Simulation summary

tetragonal B8 Mg23 Mn1 N24 (#107) / r2SCAN+rVV10 / largest single-site spin moment (m_max): 3.922 μ_B
orthorhombic ordered Mg0.4Cd0.6Te (#44) / DFT-PBEsol / average volume per atom: 34 Å³ per atom
tetragonal La1 O4 V1 (#88), Cl replacing O (Cl_{O}), doped with 6.25% chlorine / hybrid DFT (HSE06) / calculated largest energy gap near the Fermi level: 3.017 eV / calculated E_LUMO − E_HOMO: 3.017 eV / total magnetization of the cell: 1 μ_B / largest single-site spin moment (m_max): 0.770 μ_B; vs experimental value: undoped La1 O4 V1 (monoclinic monazite, P21/c): band gap = 3.4 eV (powder, 300 K, diffuse reflectance)
tetragonal Ag1 Au1 Mn1(110) surface (#107), t_film = 7.1 Å / DFT (r2SCAN) / density of states within about 0.2 eV of the Fermi energy: 0.464 states/eV per atom / spin polarisation in the vicinity of the Fermi level: -19.49 % / largest single-site spin moment (m_max): 4.471 μ_B
orthorhombic ordered Ge0.4Si0.6C (#44), neutral Si monovacancy (VSi) (site 1 of 3), cell size N_atoms = 50 / DFT-PBEsol / density of states within about 0.4 eV of the Fermi energy: 0.172 states/eV per atom
tetragonal Si4 Ti5 (#92), Hf replacing Ti (HfTi) (14-fold site), on 1 of 20 sublattice sites / AM05 / density of states within about 0.4 eV of the Fermi energy: 0.638 states/eV per atom
tetragonal Mn1 Ta1 Ti1(100) surface (#107), t_film = 10.6 Å / PET-OMat-S (machine-learned potential) / surface energy: 2.4 J m-2
tetragonal Cd1 S1 Se4 Zn4 (#119) / PET-MAD-S 1.6 (machine-learned potential) / bulk modulus B0: 60 GPa
rhombohedral Hf2 N2 Zr1 (#160), neutral Hf monovacancy (VHf) (site 2 of 2), cell size N_atoms = 35 / optB88-vdW (remark: doubtful: the average over energy may be far from the value at the Fermi level itself, and can even change the other way) / density of states within about 0.4 eV of the Fermi energy: 0.533 states/eV per atom
orthorhombic Ge1 S2 Sc3(001) surface (#71), t_film = 16.7 Å / hybrid DFT (HSE06) / work function φ: 2.5 eV
Hf4NbS10 (C2/m), P substituting for S (site 3 of 5), 1 in 30 / rVV10 / substitution energy E_sub: 1.7 eV
orthorhombic Co2 Fe1 Ge1 Si1 (#51) / DFT-PBEsol / total magnetic moment per atom: 0.5 μB per atom
Rh5AuIn4 (P4/mmm) / DFT-PBEsol / density of states within about 0.4 eV of the Fermi energy: 0.557 states/eV per atom
cubic Hf3N4, neutral N self-interstitial (N_{i}), cell size N_atoms = 28 / DFT (r2SCAN) / total magnetization of the cell: 1 μ_B / largest single-site spin moment (m_max): 0.244 μ_B
Au1 Ta1, (101) slab, around 12 Å thick, {111} surface in the parent cubic setting, substitutional V on the outermost Ta sites / HISS / total magnetic moment per atom: 0.7 μB per atom
tetragonal Hf1 Nb2 Si2 (#127) / DFT (r2SCAN) / unit cell dimension a: 6.852 angstrom / length of lattice vector c: 3.493 angstrom / density: 8.515 g/cm³ / mean nearest-neighbour (NN) spacing: 2.564 angstrom / minimum nearest-neighbour distance: 2.418 angstrom